First-principles data

Bi substituting for V (next to 6 Se) in Mo2V2S3Se5 (P3m1) (1 in 6) was studied in r2SCAN+D3(BJ), where its energy of substitution equals 4.5 eV.
Zn_In (next to 2 As and 2 P) in In₄AlPAs₄ (I4̄m2, tetragonal) (1/12 substitution) was studied in r2SCAN+rVV10, where its energy of substitution equals 0.8 eV.
Ga_Sn in SnTiO₃ (P1̄, triclinic) (1/6 substitution) was studied in PBEsol (remark: doubtful: it relaxed to a cell whose proportions differ from the given one's by over 8%), where its theoretical max. energy gap near EF equals 0.716 eV and its theoretical E_LUMO − E_HOMO equals 0.622 eV. As measured, undoped SnTiO3 (R-3) has a band gap of 1.82 eV (powder, diffuse reflectance).
Within HSE06+D3, PdPtGe₂S₈ (C2/m, monoclinic) is found to have an average bond length from Pd to its 6 closest atoms of 2.364 Å and an average bond length from Pt to its 6 closest atoms of 2.359 Å.
A nanosheet of Ta₂Se (P4/nmm, tetragonal) (thickness of 2 layers) was studied in rMS-RPBEl, where its theoretical E_gap equals 0.0 eV. As measured, bulk Ta2Se (P4/nmm) has a band gap of 0 eV (a metal, no gap).
IrSn₂ (Fm3̄m, cubic) was studied in optB86b-vdW, where its near-Fermi-level density of states (DOS, window half-width ≈ 0.2 eV) equals 0.449 states/eV per atom and its mean carrier speed at the Fermi energy equals 7.478 10⁵ m/s.
Neutral V_Se (site 1 of 3) in Cd₃ZnSe₃Te (Pm, monoclinic) (32 atoms/cell) was studied in PBEsol, where its theoretical max. energy gap near EF equals 1.241 eV and its theoretical E_LUMO − E_HOMO equals 1.241 eV.
Gd₂AgZn (P4/mmm, tetragonal) was studied in PBEsol, where its length of lattice vector a equals 3.586 Å, its lattice parameter c equals 7.079 Å, its mass per unit volume equals 8.899 g/cm3, its average nearest-neighbor distance equals 3.077 Å and its minimum distance between any two atoms equals 3.061 Å.